1. Dy2S5Sn (space group Pbam): r2SCANh (remark: 4f levels left out) computed smallest direct band-gap energy Eg,dir 1.10 eV, computed band gap with SOC 1.05 eV
2. Ca2O17P6 (space group P2_1): r2SCAN+rVV10 magnetization M 0.00 μB/atom
3. GeO4V (space group Cmmm): r2SCAN+U magnetization M 0.00 μB/atom
4. CaLaFeMoO6 (space group P21): r2SCAN+U bulk modulus B 177 GPa
5. Hf8N5 (space group P-4m2): DFT-r2SCAN volume 14.2 Å3/atom
6. BaZn3Al2 (space group Cmcm), pair: Al Zn: a learned potential, in random cells that it relaxed and DFT didn't ordering energy from a machine-learning potential, with cells relaxed by the potential rather than by DFT 16 meV atom⁻¹
7. Ca3O4Zn (space group Cm): DFT-r2SCAN modulus of elasticity in shear 30 GPa, Young's modulus (Y) 82 GPa
8. Hf3N4Sc2 (space group C2/m): Meep, on r2SCAN wire-grid extinction ratio (ER) at λ = 365 nm 12.6 dB, pass-axis transmittance of the wire grid at 365 nm 58 %
9. AsNa2Te2 (space group P2_12_12_1), (110) face: r2SCAN+rVV10 specific surface energy 0.35 J m⁻²
10. MgMo2O6 (space group P2_1/c): DFT-HSE06 computed energy band gap 1.06 eV
11. CaCu5 (space group P6/mmm): DFT-r2SCAN crystallographic density Dx 6.72 g/cc, energy relative to competing phases -30 meV atom⁻¹, atomisation energy per atom 3.71 eV atom⁻¹, DOS at EF 0.38 per eV per atom
12. AgAlHg2Se4 (space group I-42m): r2SCAN+rVV10 crystallographic density Dx 6.66 g/cc, energy relative to competing phases 17 meV atom⁻¹, atomisation energy per atom 2.87 eV atom⁻¹
13. Li3Sc5Se8 (space group R-3m): DFT-r2SCAN bulk modulus B 62 GPa
14. Se4SrY2 (space group Pnma): r2SCAN+rVV10 ΔEf -2.28 eV atom⁻¹
15. C49 HfSi2 (space group Cmcm), (131) face: DFT-r2SCAN specific surface energy 1.60 J m⁻²
16. Lu2O7Si2 (space group C2/m): DFT-r2SCAN ε∞ (r2SCAN) 3.10
17. Ca4In2N (space group I4_1/amd): DFT-r2SCAN magnetization M 0.00 μB/atom
18. CGa2Mn6 (space group P4/mmm): r2SCAN, for the best-conducting or the mean polarisation (remark: above a zero of ε1 at 0.73 eV that is too damped to count) lowest plasmon excitation energy (polarization-averaged or polarized along the best-conducting direction) 16.69 eV
19. half-Heusler TiPtGe (space group F-43m): Boltzmann equation in r2SCAN r2SCAN BTE coherent share of κ_lat at 300 K 0.87 %, max-to-min anisotropy ratio of the phonon thermal conductivity at 300 K from r²SCAN BTE calculations 1.00, 300 K lattice thermal conductivity (LTC) in the lowest-κ direction from r2SCAN Boltzmann transport calculations 27.06 W/m-K, mean phonon Γ/ω at 300 K (r2SCAN BTE) 0.40 %, mean κ_lat at T = 300 K obtained by solving the phonon Boltzmann equation with r2SCAN force constants 27.06 W/m-K
20. Bi2MgTiO6 (space group P21/c): DFT-r2SCAN ε∞ (r2SCAN) 6.52
21. In4Te (space group I4/m), (110) surface: r2SCAN+rVV10 specific surface energy 0.44 J m⁻²
22. BaMn2O4 (space group P21/c): r2SCAN+U modulus of elasticity in shear 44 GPa, Young's modulus (Y) 113 GPa
23. BiO4Sb (space group P-1): DFT-r2SCAN computed smallest direct band-gap energy Eg,dir 2.64 eV
24. B2Fe2Tb (space group I4/mmm): DFT-r2SCAN volume 12.1 Å3/atom
25. AsRhTi (space group Pnma), (013) face: DFT-r2SCAN specific surface energy 1.72 J m⁻²
26. AlIn7P8 (space group F-43m): r2SCAN+rVV10 computed EP at the smallest direct gap 12.82 eV
27. Ga3Y4Zn (space group Imm2): DFT-r2SCAN modulus of elasticity in shear 43 GPa, Young's modulus (Y) 107 GPa
28. Er4O4S3 (space group Amm2), temperature: 300, mass of: O, mass: 32.0: Boltzmann equation in r2SCAN, with O's mass set to 32 coherence fraction κC/(κP + κC) at 300 K from r2SCAN BTE calculations with one element's mass modified 3.85 %, 4-phonon to total scattering rate ratio τ_4ph⁻¹/τ_tot⁻¹ for heat-carrying modes with one element's mass rescaled (phonon BTE, r2SCAN, 300 K) 4.9 %, mean free path Λ50 at which the normalized cumulative κ_lat reaches 0.5 (r²SCAN BTE, one element's mass modified, T = 300 K) 27.9 nm, κph,a (300 K, r2SCAN BTE, modified mass for one atomic species) 7.02 W/m-K, b-axis lattice thermal conductivity at 300 K (BTE, r2SCAN) with the atomic mass of one element changed 8.51 W/m-K, r²SCAN Boltzmann transport lattice thermal conductivity κ_lat along c at 300 K with an artificial mass for one element 3.25 W/m-K
29. Ba3Pb7Tl4 (space group C2/m): DFT-r2SCAN ΔEf -0.39 eV atom⁻¹
30. Co2O8Te3 (space group C2/c): r2SCAN+U ΔEf -1.26 eV atom⁻¹; vs measured: formation enthalpy -1514 kJ/mol (powder, 298.15 K, acid-solution calorimetry in 5 N HCl)
31. Ag2O11Ta4 (space group R-3c): r2SCANh ΔEf -2.62 eV atom⁻¹
32. CuGa3Hf2 (space group Cm), (20-1) face: r2SCAN+rVV10 specific surface energy 1.91 J m⁻²